First-principles data

Q: What does SCAN give for orthorhombic perovskite SrPbO3?
A: The a-axis lattice constant is 6.020 angstrom, the length of lattice vector b is 8.339 angstrom and the length of lattice vector c is 5.863 angstrom.
Measurements on SrPbO3 (Pnma) find a = 5.951 Å (powder X-ray diffraction, on the paper's own axes).

Q: What does optB88-vdW give for Ba6Al4(B6O13)(B6O14)(BO3)2 [#2]?
A: The a-axis lattice constant is 7.046 angstrom, the length of lattice vector b is 13.906 angstrom, the length of lattice vector c is 14.782 angstrom, the lattice angle α is 86.38 deg, the angle β between lattice vectors a and c is 89.05 deg and the γ is 83.34 deg.

Task: estimate the revTPSS result for mixed-valence perovskite CsAuBr3.
Answer: a-axis lattice constant 7.789 angstrom and length of lattice vector c 11.540 angstrom
Measurements on it find a = 7.787 Å (tetragonal distorted perovskite, single crystal, 298 K, single-crystal X-ray diffraction).

Task: estimate the r2SCAN-L result for rock-salt NaF [#225].
Answer: a-axis lattice constant 4.591 angstrom
In experiments on NaF (Fm-3m), a = 4.63 Å (NaCl type).

Task: estimate the B3LYP result for HgCr2Se4 [Fd-3m].
Answer: a-axis lattice constant 11.005 angstrom
As measured, HgCr2Se4 (Fd-3m) has a = 10.753 Å (cubic).

Task: estimate the revPBE+D3 result for α-ZrCr2.
Answer: a-axis lattice constant 7.034 angstrom
Experimentally, ZrCr2 (Fd-3m) has a = 7.198 Å (C15, baked, X-ray diffraction).

Task: estimate the optB86b-vdW result for ZrAu2 [#139].
Answer: a-axis lattice constant 3.566 angstrom and length of lattice vector c 8.794 angstrom
In the lab, it shows a = 3.544, c = 8.732 Å (MoSi2 type).

Q: What does r2SCAN0 give for rock-salt EuO?
A: The a-axis lattice constant is 5.115 angstrom.
Experimentally, it has a = 5.142 Å (fcc monoxide).

Task: estimate the AM05 result for monazite-(Nd) (NdPO4).
Answer: a-axis lattice constant 6.381 angstrom, length of lattice vector b 6.979 angstrom, length of lattice vector c 8.121 angstrom and angle β between lattice vectors a and c 125.80 deg
In experiments on NdPO4 (P21/c), b = 6.956 Å (powder X-ray diffraction, on the paper's own axes).

Task: estimate the HSEsol result for tremolite Ca2Mg5Si8O22(OH)2.
Answer: a-axis lattice constant 9.807 angstrom, length of lattice vector b 17.927 angstrom, length of lattice vector c 5.252 angstrom and angle β between lattice vectors a and c 104.64 deg

Q: What does PBEsol give for YGG (Y3Ga5O12)?
A: The a-axis lattice constant is 12.272 angstrom.
As measured, it has a = 12.277 Å (cubic).

Task: estimate the LDA result for SnGeS3 [P21/c].
Answer: a-axis lattice constant 7.022 angstrom, length of lattice vector b 9.827 angstrom, length of lattice vector c 6.786 angstrom and angle β between lattice vectors a and c 105.10 deg
Measurements on it find b = 10.22, c = 6.873 Å (on the paper's own axes).

Task: estimate the PBE+U result for fluorite TbO2 [Fm-3m] (4f electrons in the valence).
Answer: a-axis lattice constant 5.394 angstrom
Measurements on it find a = 5.22 Å (fluorite type).

Q: What does r2SCAN+rVV10 give for Tl6SeI4 [P4/mnc]?
A: The a-axis lattice constant is 9.126 angstrom and the length of lattice vector c is 9.696 angstrom.
As measured, Tl6SeI4 (P4/mnc) has a = 9.178, c = 9.675 Å (diffraction).

Q: What does PBEsol give for orthorhombic SrBi2Nb2O9?
A: The a-axis lattice constant is 24.869 angstrom, the length of lattice vector b is 5.543 angstrom and the length of lattice vector c is 5.554 angstrom.
In the lab, it shows a = 25, b = 5.506, c = 5.506 Å (diffraction, on the paper's own axes).

Task: estimate the vdW-DF2 result for Ca3Ga3TaSi2O14 [P321].
Answer: a-axis lattice constant 8.317 angstrom and length of lattice vector c 5.075 angstrom
As measured, it has a = 8.108, c = 4.985 Å (293 K, diffraction).

Q: What does BEEF-vdW give for ilmenite NiTiO3?
A: The a-axis lattice constant is 5.085 angstrom and the length of lattice vector c is 13.942 angstrom.
Measurements on it find a = 5.03, c = 13.784 Å (295 K, powder X-ray diffraction).

Task: estimate the PBEsol result for Ca2MgSi2O7 [P-421m].
Answer: a-axis lattice constant 7.817 angstrom and length of lattice vector c 4.977 angstrom
In experiments on it, a = 7.835, c = 5.009 Å (297 K, diffraction).

Q: What does r2SCAN give for PdCrO2 [#166]?
A: The a-axis lattice constant is 2.917 angstrom and the length of lattice vector c is 18.170 angstrom.
As measured, PdCrO2 (R-3m) has a = 2.923, c = 18.093 Å (delafossite, 300 K, hexagonal setting, synchrotron X-ray powder diffraction).

Q: What does revPBE give for 2-MnP4 [P-1]?
A: The a-axis lattice constant is 5.133 angstrom, the length of lattice vector b is 5.863 angstrom, the length of lattice vector c is 5.893 angstrom, the lattice angle α is 107.30 deg, the angle β between lattice vectors a and c is 115.83 deg and the γ is 93.73 deg.
Measurements on it find a = 5.861, b = 5.104, c = 5.836 Å (diffraction, on the paper's own axes).

Task: estimate the AM05 result for NiTa2O6 [#136].
Answer: a-axis lattice constant 4.736 angstrom and length of lattice vector c 8.991 angstrom
As measured, it has a = 4.7, c = 9.1 Å (trirutile).

Q: What does vdW-DF3-opt2 give for YNiGe3 [Cmmm]?
A: The a-axis lattice constant is 4.085 angstrom, the length of lattice vector b is 21.547 angstrom and the length of lattice vector c is 4.071 angstrom.
When it is measured, a = 4.054, b = 21.52, c = 4.062 Å (orthorhombic SmNiGe3-type, 300 K, Cmmm setting, powder x-ray diffraction with Si reference, on the paper's own axes).

Task: estimate the revTPSS result for Y3Sc2Al3O12 [#230].
Answer: a-axis lattice constant 12.360 angstrom
Experiment gives it a = 12.324 Å.

Task: estimate the OFR2 result for Heusler Ru2MnGa.
Answer: a-axis lattice constant 5.919 angstrom
When Ru2MnGa (Fm-3m) is measured, a = 5.992 Å (L21, 298 K).